Simulation summary

Compound, Symmetry, System, Method, Remark, Result, experiment
MoIn2SbO8, Cmmm, "neutral O vacancy (next to 1 In, 1 Mo and 1 Sb), 24-atom cell", B3PW91, not the ground state, calculated largest gap near EF 1.964 eV; calculated electronic gap between occupied and empty levels 1.964 eV; net spin magnetization integrated over the cell 2 μ_B; maximum local spin moment 0.835 μ_B, -
Cs₂GeClBr₅, I4mm, "germanium-site silicon (SiGe), 1 in 4", RS-DDH, doubtful, calculated largest gap near EF 3.073 eV, -
Be2H4BNO3F2, R3, "Ge substituting for B, 1 in 4", DD-RSH-CAM, doubtful, calculated largest gap near EF 5.640 eV, undoped Be2H4BNO3F2 (R32): optical gap 8.12 eV (UV absorption edge)
Ga4Al4Te3Se5, P3m1, "neutral Te vacancy (site 1 of 3), 48-atom cell", HSE12, -, calculated largest gap near EF 1.304 eV; calculated electronic gap between occupied and empty levels 1.304 eV, -
ordered ZrSnS₃.₅Se₀.₅, Pm, -, B3LYP, -, calculated largest gap near EF 1.121 eV; calculated electronic gap between occupied and empty levels 1.121 eV, -
ordered In₀.₄Ga₀.₂Al₀.₄N, I4̄m2, "neutral gallium antisite on the aluminum site (GaAl), 50-atom cell", HSE06, -, calculated largest gap near EF 2.038 eV; calculated electronic gap between occupied and empty levels 2.038 eV, -
ordered Sc₀.₅Al₀.₅N, P2/m, -, TASK, -, calculated largest gap near EF 1.609 eV; calculated electronic gap between occupied and empty levels 1.609 eV, -
Ba₅Sb₄, P2₁/c, "barium-site potassium (KBa) (site 1 of 3), 1 in 20", HSE06, -, calculated largest gap near EF 0.663 eV; calculated electronic gap between occupied and empty levels 0.000 eV, -
Ba₃NiO₄, R3̄c, "nickel-site sodium (NaNi), 1 in 4", HSE06, doubtful, calculated largest gap near EF 2.246 eV, -
ordered Ga₀.₅Al₀.₅P₀.₈₇₅As₀.₁₂₅, P1, "neutral hydrogen in an interstitial position (Hᵢ), 32-atom cell", LDA, -, calculated largest gap near EF 0.949 eV; calculated electronic gap between occupied and empty levels 0.000 eV, -
LaH6P3O12, P3, "Si substituting for P, 1 in 9", HSE06, -, calculated largest gap near EF 5.121 eV; calculated electronic gap between occupied and empty levels 2.087 eV; net spin magnetization integrated over the cell 1 μ_B; maximum local spin moment 0.443 μ_B, -
CsCuBi2S4, P21/m, -, DD-RSH-CAM+SOC, -, calculated largest gap near EF 0.737 eV; calculated electronic gap between occupied and empty levels 0.737 eV, -
ordered GaP₀.₅Sb₀.₅, P1, "neutral gallium interstitial (Gaᵢ), 24-atom cell", HSE06, -, calculated largest gap near EF 0.427 eV; calculated electronic gap between occupied and empty levels 0.000 eV, -
strontium orthogermanate (Sr₂GeO₄), P2₁/c, "germanium-site tin (SnGe), 1 in 4", TM, -, calculated largest gap near EF 3.259 eV; calculated electronic gap between occupied and empty levels 3.259 eV, -
monoclinic indium tantalate, -, "tantalum-site rhenium (ReTa), 1 in 4", PBEsol, -, calculated largest gap near EF 2.276 eV; calculated electronic gap between occupied and empty levels 0.233 eV, -
beryllium oxide (BeO), P4₂/mnm, "beryllium-site selenium (SeBe), 12.5% Se", HSE06, -, calculated largest gap near EF 2.723 eV; calculated electronic gap between occupied and empty levels 2.723 eV, "undoped BeO (wurtzite, P63mc): band gap 10.59 eV"
Si2CN4, Aea2, "Ni substituting for Si, 12.5% Ni", HSE06, -, calculated largest gap near EF 2.737 eV; calculated electronic gap between occupied and empty levels 0.321 eV; net spin magnetization integrated over the cell 4 μ_B; maximum local spin moment 1.909 μ_B, -
tin disulfide (SnS₂), R3̄m, "tin-site silver (AgSn) (site 1 of 2), 1 in 12", r2SCAN, "doubtful: the moment doesn't fit the electron count, so bands are partly filled on this k-mesh", calculated largest gap near EF 0.449 eV; calculated electronic gap between occupied and empty levels 0.000 eV, "SnS2 (P-3m1): band gap 2.22 eV (single crystal, n-type, grown by chlorine vapor transport)"
ordered Mg₀.₁₂₅Zn₀.₈₇₅O, R3m, "neutral oxygen vacancy (VO) (site 4 of 8), 48-atom cell", r²SCAN+rVV10, doubtful: the result may owe much to the strain of another method's geometry, calculated largest gap near EF 1.135 eV; calculated electronic gap between occupied and empty levels 1.135 eV, -
B-V2O5, C2/c, "Ag substituting for V, 1 in 8", LMBJ, -, calculated largest gap near EF 0.857 eV; calculated electronic gap between occupied and empty levels 0.756 eV, undoped V2O5 (Pmmn): band gap 2.34 eV
ilmenite zinc metastannate, -, "tin-site yttrium (YSn), 1 in 8", HSE06, -, calculated largest gap near EF 3.022 eV; calculated electronic gap between occupied and empty levels 0.000 eV; net spin magnetization integrated over the cell 1 μ_B; maximum local spin moment 0.149 μ_B, "undoped ZnSnO3 (R-3): band gap 3.7 eV (powder, optical absorption)"
Sr₄Zn₃SF₁₃, P1, far pair, M08-HX, -, calculated largest gap near EF 7.216 eV; calculated electronic gap between occupied and empty levels 7.216 eV, -
La₄Zr₃O₁₂, R3̄, "neutral oxygen vacancy (VO) (3-fold site), 38-atom cell", PBE0, -, calculated largest gap near EF 3.038 eV; calculated electronic gap between occupied and empty levels 2.099 eV, -
ordered In₀.₂₅Ga₀.₇₅P₀.₂₅As₀.₇₅, P1, "arsenic-site silicon (SiAs) (next to 2 Ga and 2 In), 1 in 12", HSE06, -, calculated largest gap near EF 0.739 eV; calculated electronic gap between occupied and empty levels 0.000 eV, -